Calculated properties

Within rev-vdW-DF2, dehydroxylated pyrophyllite (Al2Si4O11) [P-1] (+2.25% biaxial strain in the (001) plane, other dimensions held) is found to have a calculated band gap of 4.01 eV.
Within r2SCAN+rVV10, LaYCo [Immm] (+1.6% uniaxial deformation along [100]) is found to have an average volume per atom of 25.7 Å3/atom.
Experiment gives unstrained TiRh3 (Pm-3m) a volume of 13.96 Å³/atom (diffraction). L12 TiRh3 (+3% uniaxial deformation along [001]) was studied in optB88-vdW, where its average volume per atom equals 14.4 Å3/atom.
Ca2MgSe3 [Immm] was studied in r²SCAN, where its formation energy per atom equals -2.00 eV atom⁻¹.
PtSnS [Pca21] was studied in r²SCAN, where its electron band mass equals 0.22 m_e.
Within r²SCAN, Hg2Cd4S3Se3 [P3m1] is found to have a formation energy per atom of -0.59 eV atom⁻¹.
Ti2NbMo3 [Pm] was studied in HSE, where its calculated band gap equals 0.00 eV.
beta-PtAl was studied in BEEF-vdW, where its DOS near E_F (about ±0.2 eV) equals 0.329 states/eV per atom and its mean Fermi speed equals 10.33 10⁵ m/s.
Within rSCAN, CuSnTe2 [R-3m] is found to have a DOS near E_F (about ±0.2 eV) of 0.328 states/eV per atom and a mean Fermi speed of 8.077 10⁵ m/s.
Within HISS, Hf2GaC [R-3m] (+0.75% uniaxial deformation along [11-20]) is found to have a calculated band gap of 0.00 eV.
CoFe2Cu2 [P2/m] was studied in GGA-PBEsol (remark: doubtful: the cell and its end members may not have kept one structure), where its mixing enthalpy with respect to R-3m CoCu4 and R-3m CoFe4 equals 77.6 meV/atom.
Within optB88-vdW, HfZrS2Se2 [Cm] is found to have a lowest Γ-point phonon frequency excluding acoustic modes (imaginary reported as negative) of 57.92 1/cm.